DFT results

At the DFT (PBE) level, alpha-Ta shows a mass per unit volume of 16.45 g cm⁻³, an average nearest-neighbor distance of 2.874 angstrom, a unit cell dimension a of 3.318 angstrom and a ⟨dNN⟩ (Ta site, 8-fold coordination) of 2.874 angstrom. As measured, it has a density of 16600 kg/m³ (at STP) and a = 3.307 Å (bcc).
According to rVV10, PtMn3 in Pm-3m (remark: not the ground state) has a D(E) averaged from about 0.2 eV below to about 0.2 eV above EF of 1.229 states/eV per atom, a spin polarization near the Fermi level of 15.54 % and a largest single-site spin moment (m_max) of 0.721 μ_B. When it is measured, the ordered moment is 3 μB (cubic, for Mn, 77 K).
At the optB88-vdW level, orthorhombic NbO8Ta2Ti in Cmmm shows a D(E) averaged from about 0.4 eV below to about 0.4 eV above EF of 0.550 states/eV per atom.
At the MS2 level, a nanosheet of NiO (+2.4% uniaxial strain in its plane, at right angles to a shortest lattice vector) shows a work function of 4.4 eV.
According to PBE+D3(BJ), monoclinic ordered Sn0.5Ge0.5Se2 in P2/m (-1% uniaxial strain along [001]) has a strain energy Es of 0.730 meV/atom and a uniaxial stress (+ tensile, − compressive) of -0.949 GPa.
According to MACE-MPA-0 (machine-learned potential), tetragonal Au2HgSe4Sn in I-42m has a ΔEf of -0.2 eV/atom.
According to r2SCAN meta-GGA, LiSbTe2 in P-3m1 (-1% uniaxial strain along [0001]) has an average volume per atom of 29 A^3/atom.
At the PET-MAD-S 1.6+D3(BJ) (machine-learned potential) level, rhombohedral Mg3PbS4 in R3m (at 4.5 GPa) shows an average volume per atom of 23 A^3/atom.
At the DFT (PBEsol) level, cubic AlLiLu4Se8 in F-43m shows a unit cell dimension a of 11.21 angstrom, a mass per unit volume of 6.433 g cm⁻³, an average nearest-neighbor distance of 2.540 angstrom, a distance from lutetium to the closest atom in its first coordination shell of 2.705 angstrom and a longest Lu bond length in the first coordination shell of 2.850 angstrom.
At the PBE+D3(BJ) level, monoclinic Mo2NbS8W in Cm shows a unit cell dimension a of 11.88 angstrom, a unit-cell edge length b of 3.198 angstrom, a c of 11.09 angstrom, a mass per unit volume of 5.785 g cm⁻³, an average nearest-neighbor distance of 2.406 angstrom and a lattice parameter β (conventional cell) of 98.86 degrees.
According to DFT-LDA, 2H delafossite CuGaO2 has a theoretical Eg of 1.2 eV. Experiment gives CuGaO2 (Pna21) a band gap of 1.47 eV (powder, diffuse reflectance absorption edge).
According to SevenNet-0+D3(BJ) (machine-learned potential), rhombohedral ordered In0.5Ga0.5Se in R3m has an elastic modulus C44 of 7.91 GPa.
At the PET-OMat-S (machine-learned potential) level, Ca2LaFeO6 in R-3 shows a G_VRH of 47.10 GPa, a Young's modulus (Voigt–Reuss–Hill average) of 122.6 GPa, an elastic modulus C11 of 199.1 GPa, an elastic modulus C12 of 85.73 GPa, an elastic modulus C13 of 50.03 GPa and an elastic modulus C33 of 167.8 GPa.
At the r2SCAN meta-GGA level, YSc5N6 in Pmmm shows a longest N bond length in the first coordination shell of 2.368 angstrom.
According to rev-vdW-DF2, orthorhombic ordered Hf0.75Zr0.25C in Cmmm (+3% uniaxial strain along [100], other dimensions held) has a D(E) averaged from about 0.2 eV below to about 0.2 eV above EF of 0.141 states/eV per atom.
According to DFT (PBEsol), rhombohedral Al2BiO6Sc in R3 has a theoretical Eg of 2.9 eV.